Relaxed structures from a DFT study of Mn on Si's site in Si2CN4 (Aea2)

They can include metastable forms and reference structures, such as a clean host or a free molecule. Learned potentials proposed many of the starting structures, and made any amorphous part.

A periodic cell (12 C, 1 Mn, 48 N and 23 Si atoms, charge -3, net moment 4 μB), relaxed in DD-RSH-CAM with forces of up to 0.16 eV/Å left:
84
Lattice="10.9346 0 0 5.4673 -6.963 -7.2743 5.4673 6.963 -7.2743" pbc="T T T"
C 16.393 0.026 -14.34
C 10.686 -0.171 -14.172
N 19.41 -1.135 -11.965
N 13.847 -1.144 -11.879
C 13.627 0.031 -11.868
C 19.16 0.03 -11.944
N 18.895 1.189 -11.871
N 13.404 1.201 -11.808
N 16.492 -1.188 -9.873
Si 7.739 -4.219 -9.809
Si 13.147 -4.134 -9.683
Si 10.399 -2.815 -9.696
C 16.552 -0.019 -9.695
Si 16.93 2.763 -9.677
Si 11.464 2.851 -9.682
Si 14.229 4.144 -9.663
Si 16.004 -2.864 -9.597
Si 8.699 4.122 -9.61
N 10.73 -1.156 -9.508
C 10.937 0.017 -9.504
N 11.139 1.193 -9.46
N 17.111 -4.132 -9.356
N 16.592 1.162 -9.389
N 8.905 -3.219 -8.955
N 11.63 -3.748 -8.932
N 14.369 -3.234 -8.927
N 7.49 3.155 -8.886
N 12.96 3.239 -8.916
N 10.224 3.748 -8.886
N 15.719 3.728 -8.927
Mn 5.801 -4.179 -7.354
Si 11.485 -4.109 -7.254
Si 8.74 -2.867 -7.266
Si 14.184 -2.726 -7.277
N 13.538 -1.132 -7.304
Si 15.936 4.094 -7.263
C 13.516 0.047 -7.178
Si 7.677 2.774 -7.227
Si 13.128 2.861 -7.247
Si 10.39 4.157 -7.229
N 8.476 -1.18 -7.128
C 8.29 -0.011 -7.077
N 10.725 5.814 -7.051
N 11.129 -5.763 -7.047
N 8.133 1.172 -6.984
N 13.472 1.233 -7.027
N 5.544 5.605 -6.925
N 15.897 -5.996 -6.82
N 14.395 3.787 -6.553
N 7.62 -3.755 -6.455
N 12.97 -3.729 -6.494
N 10.281 -3.158 -6.506
N 6.156 3.053 -6.495
N 11.634 3.248 -6.481
N 8.875 3.79 -6.494
N 15.533 -2.844 -6.348
Si 14.26 4.179 -4.899
Si 7.65 -4.094 -4.848
Si 13.14 -4.116 -4.831
Si 10.406 -2.809 -4.825
Si 4.862 -2.729 -4.751
Si 6.025 2.806 -4.816
Si 11.486 2.858 -4.783
Si 8.753 4.176 -4.812
C 10.961 0.01 -4.658
N 11.184 1.175 -4.705
N 10.739 -1.165 -4.583
N 5.696 1.186 -4.508
C 5.437 0.028 -4.402
N 5.185 -1.123 -4.231
N 13.077 3.195 -4.201
N 11.63 -3.76 -4.069
N 6.144 -3.697 -4.058
N 7.516 3.218 -4.076
N 4.805 3.785 -4.099
N 10.225 3.771 -4.087
N 3.392 -3.216 -3.977
N 8.911 -3.193 -4.047
N 2.892 1.142 -2.411
C 2.87 -0.035 -2.255
C 8.211 -0.002 -2.204
N 7.944 1.156 -2.247
N 2.865 -1.218 -2.063
N 8.458 -1.168 -2.133

A periodic cell (12 C, 1 Mn, 48 N and 23 Si atoms, charge +3), relaxed in DD-RSH-CAM with forces of up to 0.32 eV/Å left:
84
Lattice="10.9346 0 0 5.4673 -6.963 -7.2743 5.4673 6.963 -7.2743" pbc="T T T"
C 16.404 0.025 -14.322
C 10.819 -0.303 -14.04
N 19.309 -1.184 -12.003
C 13.684 0.05 -11.961
C 19.129 -0.006 -11.972
N 13.533 1.237 -11.983
N 13.838 -1.13 -11.938
N 18.938 1.171 -11.933
Si 7.769 -4.161 -9.797
Si 15.84 -2.739 -9.764
Si 13.169 -4.148 -9.711
Si 10.437 -2.777 -9.735
Si 11.461 2.831 -9.705
Si 16.952 2.793 -9.72
Si 8.701 4.145 -9.666
Si 14.225 4.178 -9.655
N 10.738 -1.15 -9.471
C 10.93 0.027 -9.513
C 16.456 -0.015 -9.454
N 16.647 1.149 -9.515
N 11.119 1.202 -9.51
N 16.262 -1.193 -9.338
N 17.142 -3.724 -9.128
N 11.663 -3.734 -8.955
N 8.934 -3.208 -8.964
N 14.397 -3.199 -8.951
N 12.956 3.239 -8.955
N 7.495 3.182 -8.927
N 15.716 3.69 -8.931
N 10.228 3.783 -8.942
Mn 5.922 -4.324 -7.266
Si 11.529 -4.044 -7.297
Si 8.838 -2.765 -7.315
Si 14.119 -2.728 -7.325
Si 7.684 2.764 -7.279
Si 13.08 2.828 -7.301
Si 15.859 3.869 -7.263
Si 10.353 4.087 -7.286
N 13.715 -1.144 -7.154
C 8.259 -0.015 -7.067
C 13.525 0.03 -7.134
N 8.148 1.164 -7.067
N 13.318 1.192 -7.075
N 11.191 -5.772 -7.02
N 8.372 -1.205 -7.02
N 10.669 5.822 -7.009
N 5.414 -6.083 -6.689
N 5.252 5.472 -6.738
N 13.018 -3.776 -6.521
N 7.649 -3.72 -6.463
N 10.289 -3.2 -6.51
N 6.178 3.028 -6.503
N 11.614 3.276 -6.518
N 14.356 3.667 -6.535
N 8.858 3.797 -6.536
N 15.597 -3.019 -6.425
Si 11.472 2.852 -4.851
Si 14.227 4.145 -4.892
Si 8.716 4.185 -4.863
Si 13.15 -4.152 -4.832
Si 7.721 -4.087 -4.755
Si 10.438 -2.767 -4.826
Si 6.023 2.801 -4.807
Si 4.908 -2.742 -4.723
N 10.795 -1.135 -4.669
C 10.936 0.049 -4.663
N 5.28 -1.142 -4.573
N 11.075 1.234 -4.617
C 5.477 0.033 -4.543
N 5.674 1.198 -4.461
N 13.022 3.177 -4.164
N 11.646 -3.752 -4.098
N 6.173 -3.724 -4.098
N 7.527 3.219 -4.091
N 4.791 3.783 -4.115
N 10.24 3.842 -4.139
N 3.417 -3.207 -4.044
N 8.937 -3.13 -4.049
C 2.698 -0.004 -2.193
C 8.254 0.017 -2.154
N 2.479 1.174 -2.162
N 8.007 1.184 -2.16
N 2.912 -1.172 -2.145
N 8.503 -1.147 -2.076

A periodic cell (12 C, 48 N and 24 Si atoms), relaxed in DD-RSH-CAM with forces of up to 0.25 eV/Å left:
84
Lattice="10.9346 0 0 5.4673 -6.963 -7.2743 5.4673 6.963 -7.2743" pbc="T T T"
C 10.949 -0.01 -14.339
C 16.403 -0.004 -14.336
N 13.856 -1.18 -11.887
N 19.342 -1.18 -11.894
C 13.669 -0.003 -11.903
C 19.135 -0.006 -11.912
N 13.481 1.174 -11.878
N 18.928 1.168 -11.89
Si 7.669 -4.158 -9.685
Si 13.134 -4.157 -9.679
Si 10.401 -2.824 -9.678
Si 15.873 -2.828 -9.676
Si 11.466 2.814 -9.679
Si 16.937 2.804 -9.682
Si 8.731 4.135 -9.678
Si 14.206 4.135 -9.676
N 10.726 -1.179 -9.457
C 10.932 -0.005 -9.483
C 16.408 -0.013 -9.48
N 11.137 1.169 -9.47
N 16.613 1.16 -9.471
N 16.201 -1.186 -9.45
N 11.634 -3.761 -8.921
N 17.105 -3.769 -8.92
N 8.898 -3.217 -8.923
N 14.37 -3.223 -8.922
N 7.504 3.19 -8.919
N 12.969 3.198 -8.92
N 10.232 3.749 -8.916
N 15.703 3.735 -8.917
Si 6.003 -4.154 -7.254
Si 11.466 -4.147 -7.254
Si 8.731 -2.83 -7.257
Si 14.201 -2.823 -7.258
Si 7.672 2.802 -7.251
Si 13.136 2.811 -7.253
Si 15.88 4.132 -7.252
Si 10.4 4.138 -7.249
N 13.861 -1.182 -7.054
C 8.201 -0.015 -7.059
C 13.665 -0.007 -7.063
N 5.649 -5.793 -7.036
N 11.141 -5.793 -7.038
N 8.375 -1.193 -7.038
N 8.028 1.165 -7.04
N 13.468 1.169 -7.032
N 5.303 5.771 -7.046
N 10.729 5.785 -7.044
N 7.506 -3.772 -6.496
N 12.97 -3.76 -6.496
N 10.232 -3.212 -6.493
N 15.701 -3.217 -6.498
N 6.167 3.177 -6.493
N 11.638 3.205 -6.491
N 14.373 3.748 -6.498
N 8.896 3.752 -6.495
Si 7.672 -4.15 -4.829
Si 13.136 -4.152 -4.832
Si 4.935 -2.827 -4.831
Si 10.407 -2.82 -4.829
Si 6.002 2.804 -4.824
Si 11.465 2.817 -4.826
Si 8.73 4.143 -4.83
Si 14.208 4.141 -4.832
N 5.259 -1.183 -4.626
N 10.75 -1.178 -4.631
C 5.466 -0.01 -4.627
C 10.935 -0.001 -4.639
N 5.672 1.164 -4.586
N 11.12 1.177 -4.606
N 6.169 -3.762 -4.07
N 11.637 -3.762 -4.071
N 3.434 -3.217 -4.07
N 8.901 -3.203 -4.072
N 7.502 3.201 -4.069
N 12.972 3.206 -4.075
N 4.771 3.748 -4.07
N 10.232 3.757 -4.069
N 2.927 -1.187 -2.187
N 8.423 -1.183 -2.171
C 2.733 -0.012 -2.211
C 8.208 -0.011 -2.205
N 2.539 1.164 -2.195
N 7.992 1.161 -2.197

A periodic cell (12 C, 1 Mn, 48 N and 23 Si atoms, charge +3), relaxed in HSE06 with forces of up to 0.28 eV/Å left:
84
Lattice="10.9346 0 0 5.4673 -6.963 -7.2743 5.4673 6.963 -7.2743" pbc="T T T"
C 10.908 -0.057 -14.342
C 16.432 -0.009 -14.318
N 13.817 -1.204 -11.864
C 13.664 -0.018 -11.914
C 19.138 0.018 -11.898
N 13.511 1.173 -11.924
N 18.95 1.202 -11.905
N 19.323 -1.166 -11.845
Si 7.706 -4.159 -9.718
Si 13.13 -4.166 -9.709
Si 10.415 -2.809 -9.709
Si 15.832 -2.795 -9.715
Si 11.47 2.811 -9.692
Si 16.955 2.826 -9.723
Si 8.741 4.143 -9.7
Si 14.204 4.136 -9.708
N 16.686 1.156 -9.472
N 10.722 -1.182 -9.383
C 10.95 -0.005 -9.43
C 16.45 -0.013 -9.441
N 11.174 1.172 -9.415
N 16.197 -1.188 -9.344
N 11.633 -3.772 -8.954
N 8.907 -3.211 -8.961
N 15.7 3.709 -8.951
N 17.122 -3.707 -8.942
N 14.363 -3.212 -8.949
N 7.504 3.211 -8.947
N 12.971 3.213 -8.945
N 10.241 3.761 -8.948
Si 11.485 -4.142 -7.283
Si 8.76 -2.801 -7.304
Si 14.165 -2.771 -7.299
Si 7.67 2.804 -7.278
Si 13.13 2.849 -7.271
Si 10.386 4.132 -7.278
Si 15.865 4.065 -7.283
Mn 5.953 -4.173 -7.239
N 13.851 -1.147 -7.063
C 8.21 -0.01 -7.06
C 13.658 0.037 -7.057
N 8.035 1.173 -7.06
N 16.27 5.733 -7.112
N 11.235 -5.804 -7.02
N 8.38 -1.198 -7.018
N 13.47 1.217 -7.012
N 10.692 5.785 -7.015
N 5.505 -5.801 -6.947
N 7.511 -3.769 -6.532
N 12.982 -3.739 -6.526
N 10.228 -3.241 -6.527
N 15.707 -3.103 -6.515
N 6.159 3.152 -6.521
N 11.628 3.223 -6.512
N 8.889 3.762 -6.52
N 14.356 3.8 -6.521
Si 13.139 -4.126 -4.852
Si 10.395 -2.814 -4.861
Si 7.668 -4.166 -4.824
Si 4.952 -2.791 -4.798
Si 5.997 2.816 -4.841
Si 11.474 2.82 -4.843
Si 8.728 4.134 -4.845
Si 14.211 4.171 -4.844
N 10.737 -1.174 -4.665
C 10.928 0.009 -4.652
N 5.339 -1.183 -4.558
C 5.474 0.01 -4.59
N 5.607 1.197 -4.563
N 11.117 1.194 -4.589
N 6.15 -3.801 -4.098
N 11.625 -3.762 -4.108
N 3.426 -3.167 -4.1
N 8.884 -3.184 -4.106
N 7.519 3.157 -4.102
N 12.991 3.19 -4.097
N 4.793 3.807 -4.105
N 10.254 3.792 -4.097
C 2.689 -0.01 -2.16
C 8.217 -0.012 -2.169
N 2.953 -1.175 -2.137
N 8.459 -1.186 -2.135
N 2.423 1.164 -2.116
N 7.985 1.164 -2.14

A periodic cell (12 C, 1 Mn, 48 N and 23 Si atoms, charge +2, net moment 1 μB), relaxed in HSE06:
84
Lattice="10.9346 0 0 5.4673 -6.963 -7.2743 5.4673 6.963 -7.2743" pbc="T T T"
C 10.913 -0.083 -14.348
C 16.402 -0.002 -14.32
N 13.834 -1.184 -11.851
N 19.286 -1.189 -11.894
C 13.68 0.001 -11.902
C 19.126 0 -11.9
N 13.527 1.192 -11.907
N 18.966 1.187 -11.855
Si 7.722 -4.164 -9.717
Si 13.131 -4.17 -9.711
Si 10.428 -2.803 -9.711
Si 15.838 -2.801 -9.713
Si 11.463 2.814 -9.689
Si 16.953 2.817 -9.719
Si 8.739 4.131 -9.698
Si 14.2 4.144 -9.695
C 10.928 0.006 -9.457
N 16.665 1.151 -9.464
N 10.742 -1.178 -9.418
C 16.452 -0.023 -9.433
N 11.112 1.188 -9.443
N 16.224 -1.203 -9.334
N 11.636 -3.773 -8.952
N 8.916 -3.205 -8.96
N 17.13 -3.719 -8.946
N 14.367 -3.216 -8.948
N 7.509 3.188 -8.945
N 12.972 3.198 -8.949
N 15.703 3.707 -8.949
N 10.244 3.784 -8.947
Si 11.469 -4.162 -7.283
Si 8.766 -2.792 -7.305
Si 14.152 -2.795 -7.294
Si 7.688 2.805 -7.269
Si 13.122 2.824 -7.277
Si 15.864 4.037 -7.278
Si 10.402 4.152 -7.269
Mn 5.962 -4.183 -7.246
N 13.828 -1.179 -7.05
C 8.204 -0.01 -7.061
C 13.658 0.011 -7.062
N 8.08 1.178 -7.054
N 5.335 5.703 -7.064
N 5.524 -5.827 -7.021
N 11.111 -5.78 -7.022
N 8.319 -1.206 -7.024
N 13.491 1.192 -7.031
N 10.752 5.778 -7.019
N 7.519 -3.772 -6.533
N 12.985 -3.785 -6.527
N 10.244 -3.193 -6.53
N 15.703 -3.131 -6.516
N 6.164 3.128 -6.521
N 11.62 3.183 -6.518
N 8.887 3.784 -6.523
N 14.358 3.767 -6.521
Si 13.139 -4.151 -4.853
Si 10.405 -2.808 -4.856
Si 8.731 4.151 -4.853
Si 7.679 -4.151 -4.817
Si 4.945 -2.798 -4.803
Si 6.006 2.815 -4.836
Si 11.465 2.812 -4.849
Si 14.204 4.15 -4.849
N 5.315 -1.18 -4.611
N 10.783 -1.182 -4.621
C 5.476 0.009 -4.599
C 10.931 0.007 -4.616
N 11.081 1.197 -4.553
N 5.636 1.192 -4.537
N 6.157 -3.788 -4.099
N 11.624 -3.78 -4.108
N 3.424 -3.181 -4.1
N 8.888 -3.163 -4.101
N 7.521 3.182 -4.101
N 12.989 3.168 -4.097
N 4.791 3.801 -4.11
N 10.254 3.798 -4.097
N 2.891 -1.195 -2.162
C 2.684 -0.019 -2.169
C 8.24 -0.009 -2.173
N 8.022 1.169 -2.182
N 8.466 -1.185 -2.105
N 2.47 1.165 -2.114

A periodic cell (12 C, 1 Mn, 48 N and 23 Si atoms, charge +1, net moment 2 μB), relaxed in HSE06 with forces of up to 0.17 eV/Å left:
84
Lattice="10.9346 0 0 5.4673 -6.963 -7.2743 5.4673 6.963 -7.2743" pbc="T T T"
C 10.898 -0.061 -14.319
C 16.4 0 -14.316
N 13.819 -1.193 -11.877
N 19.326 -1.172 -11.88
C 13.67 -0.006 -11.902
C 19.135 0.012 -11.9
N 13.515 1.184 -11.883
N 18.95 1.195 -11.874
Si 7.708 -4.162 -9.705
Si 13.14 -4.157 -9.702
Si 10.424 -2.811 -9.705
Si 15.85 -2.785 -9.704
Si 11.465 2.812 -9.688
Si 16.947 2.816 -9.714
Si 8.735 4.142 -9.698
Si 14.2 4.149 -9.696
C 10.94 -0.001 -9.456
C 16.423 0.001 -9.465
N 16.611 1.18 -9.469
N 10.768 -1.187 -9.418
N 16.236 -1.183 -9.405
N 11.113 1.184 -9.441
N 17.107 -3.758 -8.954
N 8.906 -3.184 -8.959
N 15.709 3.746 -8.954
N 11.63 -3.787 -8.949
N 14.355 -3.179 -8.95
N 7.511 3.192 -8.946
N 12.977 3.19 -8.948
N 10.247 3.781 -8.948
Mn 5.946 -4.19 -7.257
Si 11.467 -4.155 -7.276
Si 8.746 -2.8 -7.298
Si 14.155 -2.781 -7.296
Si 7.686 2.802 -7.279
Si 13.134 2.836 -7.273
Si 15.877 4.062 -7.284
Si 10.404 4.15 -7.273
C 8.194 -0.016 -7.055
N 8.081 1.174 -7.061
N 5.387 5.719 -7.083
N 11.115 -5.779 -7.014
N 8.303 -1.212 -7
N 13.82 -1.164 -7.027
C 13.669 0.027 -7.043
N 13.518 1.212 -7.01
N 10.748 5.78 -7.017
N 5.433 -5.805 -6.927
N 7.522 -3.806 -6.533
N 12.982 -3.767 -6.528
N 10.235 -3.193 -6.528
N 15.708 -3.106 -6.523
N 6.163 3.133 -6.523
N 11.628 3.193 -6.517
N 8.894 3.774 -6.523
N 14.365 3.793 -6.522
Si 13.136 -4.137 -4.854
Si 10.399 -2.808 -4.855
Si 8.732 4.139 -4.851
Si 7.672 -4.158 -4.821
Si 4.948 -2.793 -4.809
Si 6.007 2.813 -4.839
Si 11.471 2.82 -4.844
Si 14.21 4.161 -4.844
N 5.325 -1.179 -4.59
N 10.755 -1.175 -4.629
C 5.48 0.01 -4.59
C 10.93 0.011 -4.626
N 11.104 1.196 -4.572
N 5.635 1.195 -4.535
N 6.153 -3.79 -4.096
N 11.628 -3.759 -4.106
N 3.431 -3.182 -4.101
N 8.885 -3.175 -4.1
N 7.519 3.175 -4.098
N 12.991 3.184 -4.094
N 4.793 3.797 -4.106
N 10.251 3.791 -4.095
N 2.921 -1.182 -2.206
C 2.723 -0.005 -2.186
C 8.226 0 -2.182
N 8.056 1.186 -2.169
N 8.407 -1.184 -2.138
N 2.515 1.177 -2.109

A periodic cell (12 C, 1 Mn, 48 N and 23 Si atoms, net moment 3 μB), relaxed in HSE06 with forces of up to 0.15 eV/Å left:
84
Lattice="10.9346 0 0 5.4673 -6.963 -7.2743 5.4673 6.963 -7.2743" pbc="T T T"
C 16.393 0.008 -14.332
C 10.826 -0.087 -14.06
N 13.81 -1.186 -11.894
N 19.329 -1.184 -11.901
C 13.676 0.005 -11.886
C 19.122 -0.002 -11.9
N 13.544 1.196 -11.827
N 18.905 1.174 -11.848
Si 7.692 -4.132 -9.716
Si 13.156 -4.145 -9.709
Si 10.429 -2.807 -9.719
Si 15.878 -2.791 -9.708
Si 11.472 2.829 -9.707
Si 16.946 2.831 -9.713
Si 8.737 4.154 -9.704
Si 14.209 4.151 -9.7
N 10.784 -1.176 -9.464
N 16.182 -1.153 -9.453
C 10.945 0.012 -9.487
C 16.394 0.024 -9.475
N 11.104 1.199 -9.458
N 16.599 1.204 -9.445
N 11.644 -3.772 -8.962
N 17.125 -3.727 -8.999
N 8.918 -3.174 -8.973
N 14.373 -3.188 -8.952
N 7.518 3.197 -8.954
N 12.983 3.191 -8.957
N 10.254 3.797 -8.957
N 15.72 3.775 -8.958
Mn 5.951 -4.299 -7.255
Si 11.474 -4.143 -7.289
Si 8.743 -2.817 -7.303
Si 14.187 -2.803 -7.287
Si 7.694 2.798 -7.291
Si 13.141 2.825 -7.284
Si 15.893 4.091 -7.279
Si 10.408 4.152 -7.28
N 13.757 -1.188 -7.05
C 8.21 -0.019 -7.072
C 13.637 0.004 -7.064
N 8.111 1.174 -7.076
N 11.09 -5.768 -7.046
N 8.309 -1.215 -7.018
N 13.505 1.195 -7.03
N 5.4 5.697 -7.007
N 10.756 5.785 -7.021
N 5.32 -5.869 -6.536
N 7.559 -3.827 -6.541
N 12.987 -3.792 -6.533
N 10.254 -3.174 -6.539
N 15.701 -3.103 -6.517
N 6.172 3.11 -6.536
N 11.633 3.195 -6.53
N 8.896 3.778 -6.533
N 14.373 3.772 -6.535
Si 13.138 -4.15 -4.857
Si 10.407 -2.801 -4.864
Si 6.019 2.802 -4.85
Si 11.477 2.833 -4.854
Si 14.221 4.145 -4.864
Si 8.742 4.153 -4.862
Si 7.686 -4.149 -4.839
Si 4.935 -2.809 -4.837
N 10.763 -1.166 -4.628
C 5.47 -0.001 -4.574
C 10.932 0.02 -4.634
N 11.097 1.207 -4.592
N 5.274 -1.182 -4.543
N 5.662 1.182 -4.545
N 6.17 -3.766 -4.107
N 11.629 -3.758 -4.11
N 3.426 -3.199 -4.096
N 8.897 -3.159 -4.105
N 7.533 3.179 -4.11
N 13.008 3.169 -4.124
N 4.804 3.788 -4.119
N 10.26 3.811 -4.114
N 2.906 -1.173 -2.207
C 2.724 0.01 -2.194
C 8.218 0.002 -2.19
N 8.048 1.188 -2.179
N 8.39 -1.183 -2.148
N 2.532 1.194 -2.125

A periodic cell (12 C, 1 Mn, 48 N and 23 Si atoms, charge +1, net moment 2 μB), relaxed in DD-RSH-CAM with forces of up to 0.25 eV/Å left:
84
Lattice="10.9346 0 0 5.4673 -6.963 -7.2743 5.4673 6.963 -7.2743" pbc="T T T"
C 16.392 0.008 -14.347
C 10.752 -0.171 -14.046
C 13.685 0.011 -11.962
N 13.506 1.196 -11.976
N 13.865 -1.16 -11.922
N 19.361 -1.165 -11.932
C 19.134 0.005 -11.918
N 18.898 1.172 -11.858
Si 7.718 -4.126 -9.734
Si 13.166 -4.145 -9.701
Si 10.457 -2.8 -9.714
Si 15.88 -2.775 -9.719
Si 11.467 2.837 -9.682
Si 16.944 2.821 -9.695
Si 8.718 4.154 -9.663
Si 14.223 4.168 -9.667
N 10.768 -1.16 -9.469
C 10.957 0.017 -9.507
C 16.384 0.022 -9.484
N 11.147 1.193 -9.499
N 16.612 1.187 -9.487
N 16.147 -1.144 -9.43
N 17.147 -3.707 -9.06
N 8.954 -3.197 -8.961
N 11.671 -3.746 -8.933
N 14.393 -3.208 -8.933
N 7.506 3.194 -8.921
N 12.969 3.234 -8.939
N 15.715 3.739 -8.927
N 10.237 3.782 -8.934
Mn 5.93 -4.453 -7.393
Si 11.49 -4.158 -7.276
Si 8.82 -2.784 -7.316
Si 14.113 -2.756 -7.306
Si 7.689 2.781 -7.268
Si 13.128 2.852 -7.272
Si 15.906 4.052 -7.253
Si 10.399 4.159 -7.265
N 11.133 -5.781 -7.056
N 13.783 -1.145 -7.109
C 8.194 -0.041 -7.058
C 13.615 0.037 -7.109
N 8.076 1.136 -7.076
N 13.446 1.207 -7.066
N 8.306 -1.236 -6.991
N 10.708 5.803 -7.048
N 5.431 5.62 -6.915
N 5.142 -5.957 -6.612
N 7.602 -3.8 -6.512
N 12.99 -3.763 -6.503
N 10.269 -3.197 -6.511
N 15.631 -3.095 -6.464
N 6.177 3.07 -6.513
N 11.636 3.232 -6.513
N 14.383 3.745 -6.522
N 8.898 3.752 -6.518
Si 8.742 4.152 -4.859
Si 14.231 4.159 -4.868
Si 13.135 -4.154 -4.827
Si 7.7 -4.136 -4.772
Si 4.912 -2.779 -4.754
Si 10.423 -2.786 -4.838
Si 6.026 2.813 -4.831
Si 11.485 2.844 -4.845
C 10.941 0.031 -4.655
N 5.258 -1.16 -4.63
N 10.751 -1.147 -4.649
C 5.478 0.015 -4.605
N 11.128 1.206 -4.624
N 5.7 1.175 -4.545
N 6.175 -3.733 -4.089
N 11.642 -3.732 -4.081
N 8.916 -3.167 -4.069
N 7.524 3.215 -4.086
N 13.02 3.189 -4.125
N 4.797 3.771 -4.098
N 10.249 3.801 -4.108
N 3.424 -3.214 -4.05
N 2.898 -1.162 -2.203
C 2.718 0.014 -2.187
C 8.242 0.012 -2.199
N 8.026 1.182 -2.219
N 8.456 -1.158 -2.141
N 2.529 1.196 -2.118

A periodic cell (12 C, 1 Mn, 48 N and 23 Si atoms, net moment 3 μB), relaxed in DD-RSH-CAM:
84
Lattice="10.9346 0 0 5.4673 -6.963 -7.2743 5.4673 6.963 -7.2743" pbc="T T T"
C 16.387 0.008 -14.359
C 10.837 -0.168 -13.974
N 13.857 -1.162 -11.939
N 19.354 -1.174 -11.936
C 13.699 0.014 -11.934
C 19.129 -0.002 -11.93
N 13.552 1.201 -11.894
N 18.889 1.164 -11.879
Si 7.683 -4.112 -9.714
Si 13.164 -4.13 -9.698
Si 10.442 -2.8 -9.724
Si 15.875 -2.777 -9.714
Si 11.467 2.847 -9.706
Si 16.949 2.833 -9.702
Si 8.729 4.164 -9.691
Si 14.221 4.169 -9.667
N 10.763 -1.155 -9.502
N 16.145 -1.128 -9.5
C 10.947 0.024 -9.527
C 16.387 0.035 -9.51
N 11.128 1.202 -9.507
N 16.623 1.201 -9.48
N 17.126 -3.687 -9.023
N 8.942 -3.189 -8.959
N 11.658 -3.744 -8.945
N 14.385 -3.193 -8.939
N 7.511 3.212 -8.93
N 12.969 3.227 -8.944
N 15.716 3.748 -8.929
N 10.238 3.785 -8.941
Mn 5.85 -4.407 -7.334
Si 11.491 -4.149 -7.282
Si 8.805 -2.786 -7.309
Si 14.189 -2.787 -7.27
Si 7.681 2.795 -7.277
Si 13.125 2.824 -7.279
Si 10.4 4.155 -7.272
Si 15.893 4.057 -7.249
N 11.108 -5.778 -7.077
N 13.72 -1.173 -7.105
C 8.202 -0.025 -7.074
C 13.585 0.007 -7.11
N 8.076 1.152 -7.086
N 13.43 1.187 -7.078
N 10.721 5.797 -7.052
N 8.327 -1.216 -7.015
N 5.407 5.621 -6.933
N 7.645 -3.842 -6.509
N 12.98 -3.776 -6.518
N 10.267 -3.194 -6.518
N 15.662 -3.09 -6.495
N 6.17 3.071 -6.517
N 11.632 3.223 -6.516
N 14.374 3.722 -6.518
N 8.895 3.756 -6.524
N 5.357 -5.973 -6.435
Si 14.225 4.146 -4.866
Si 8.736 4.151 -4.863
Si 13.146 -4.15 -4.848
Si 7.708 -4.137 -4.772
Si 4.918 -2.802 -4.847
Si 10.423 -2.791 -4.844
Si 6.02 2.787 -4.834
Si 11.477 2.846 -4.847
N 10.744 -1.147 -4.658
C 10.939 0.029 -4.659
C 5.466 -0.005 -4.556
N 11.129 1.204 -4.621
N 5.244 -1.173 -4.524
N 5.688 1.166 -4.529
N 6.187 -3.727 -4.101
N 11.645 -3.735 -4.091
N 3.432 -3.215 -4.068
N 8.925 -3.165 -4.064
N 7.52 3.211 -4.091
N 13.003 3.196 -4.115
N 4.797 3.765 -4.108
N 10.241 3.799 -4.111
N 2.911 -1.151 -2.207
N 8.433 -1.155 -2.158
C 2.71 0.023 -2.192
C 8.234 0.019 -2.198
N 8.038 1.194 -2.196
N 2.496 1.199 -2.125
